Calculated properties

Task: estimate the r2SCAN result for TaGe2 (space group I4/mmm, #139).
Answer: formation energy -0.1 eV/atom

Task: estimate the HSE03 result for β-Si3N4 (space group P63/m).
Answer: calculated smallest direct gap 5.687 eV
In the lab, Si3N4 (cubic spinel, Fd-3m) shows a band gap of 4.8 eV (powder, soft X-ray absorption and emission spectroscopy).

Task: estimate the r2SCAN result for Ag4CrF7 (space group F-43m).
Answer: largest spin moment on one atom 2.880 μB

Task: estimate the PBEsol result for CuMgSe2 (space group R3m, #160) (+1% strain applied along the [0001] axis).
Answer: density of states within about 0.2 eV of the Fermi level 0.583 states/eV per atom, mean Fermi velocity 3.574 10⁵ m/s, energy relative to the unstrained cell 0.284 meV/atom and uniaxial stress, positive in tension 0.533 GPa